Simulation summary

mBEEF gives ordered In₀.₈Al₀.₂As₀.₈Sb₀.₂ (R3m) an average volume per atom of 29 Å3/atom.
DFT (r2SCAN) predicts that ordered Mg₀.₂₅Cd₀.₇₅O (P-43m) (uniaxial [110] strain of +1.5%) has an average volume per atom of 15 Å3/atom.
SCAN+rVV10 predicts that Ba2Sc2O5 (P4/mmm) has an average volume per atom of 16 Å3/atom.
r2SCAN+D3(BJ) predicts that AcF2I (P-3m1) (-1.6% uniaxial strain along [1-100]) has an average volume per atom of 24 Å3/atom.
PET-OMat-S (machine-learned potential) predicts that CoPtO₂ delafossite has an average volume per atom of 10 Å3/atom.
DFT (r2SCAN) gives MoZrN₂ (P312) an average volume per atom of 11 Å3/atom.
DFT (r2SCAN) predicts that NbV₂Si₂ (P4/mbm) has an average volume per atom of 14 Å3/atom.
r2SCAN+rVV10 predicts that GaV (Cmcm) has an average volume per atom of 14 Å3/atom.
vdW-DF2 gives Ag₄PdSr (F-43m) an average volume per atom of 23 Å3/atom.
MS0 predicts that RbK₅OTe₂ (I4mm) has an average volume per atom of 35 Å3/atom.
optPBE-vdW gives Sn₂Hf (Cmcm) (biaxially strained by -0.75% in the (001) plane) an average volume per atom of 23 Å3/atom.
rVV10 gives W₂ZrO₈ (P-3m1) (remark: doubtful: two programs disagree under rVV10) an average volume per atom of 16 Å3/atom. In experiments on W2ZrO8 (P213), the volume is 17.44 Å³/atom (diffraction).
PET-MAD-S 1.6+D3(BJ) (machine-learned potential) predicts that GaAl2P3 (P3m1) has an average volume per atom of 20 Å3/atom.
DFT (PBEsol) predicts that MgSnP2 (I-42d) has an average volume per atom of 25 Å3/atom.
DFT (r2SCAN) predicts that CdZn₅MgO₇ (Cm) has an average volume per atom of 12 Å3/atom.
PET-MAD-S 1.6+D3(BJ) (machine-learned potential) predicts that AlN (P4₂/mnm) has an average volume per atom of 11 Å3/atom. When AlN (P63mc) is measured, the volume is 10.43 Å³/atom (diffraction).
DFT (r2SCAN) predicts that Y₂SbSe (C2/m) has an average volume per atom of 27 Å3/atom.
DFT (r2SCAN) predicts that ordered Ga₀.₅Al₂.₅N₂P (P3m1) (at 3 GPa) has an average volume per atom of 13 Å3/atom.
SevenNet-0+D3(BJ) (machine-learned potential) gives wurtzite MgSe (P63mc) (-0.75% uniaxial strain along [11-20]) an average volume per atom of 26 Å3/atom.
hybrid DFT (HSE06) predicts that CuRuY (Imma) has an average volume per atom of 17 Å3/atom.
HSE12+SOC predicts that CuIrHf (Cmcm) (biaxially strained by +1.6% in the (010) plane) has an average volume per atom of 16 Å3/atom.
DFT (PBEsol) gives CrTa₅ (P4/mmm) an average volume per atom of 17 Å3/atom.
MACE-MPA-0 (machine-learned potential) predicts that PtNi₂Co₆Ti₃ (C2/m) has an average volume per atom of 12 Å3/atom.
DFT (r2SCAN) gives BAlIn₂N₃P (Amm2) an average volume per atom of 13 Å3/atom.
HSEsol predicts that CaNb2O6 (C2/m) (-0.5% biaxial strain in the (001) plane) has an average volume per atom of 13 Å3/atom. Experimentally, unstrained CaNb2O6 (Pbcn) has a volume of 12.41 Å³/atom (diffraction).
HSE06+D3(BJ) predicts that TaSiTe (P4/nmm) has an average volume per atom of 19 Å3/atom.
DFT (r2SCAN) gives AgAlS2 (P63/mmc) an average volume per atom of 20 Å3/atom. Experimentally, AgAlS2 (P3m1) has a volume of 18.14 Å³/atom (diffraction).
hybrid DFT (HSE06) predicts that ZrSi₄C₂Ge₃ (Imm2) has an average volume per atom of 17 Å3/atom.
DFT-LDA gives Al₃Pd₂Co (P-3m1) an average volume per atom of 13 Å3/atom.
GFN1-xTB (tight binding) predicts that SnSi₃CGe₃ (Pm) has an average volume per atom of 21 Å3/atom.
PET-OMAD-S (machine-learned potential) predicts that PbBa₃SbSe₂Br (Immm) has an average volume per atom of 36 Å3/atom.
hybrid DFT (HSE06) gives ZnIr₃Y₂ (R-3m) an average volume per atom of 18 Å3/atom.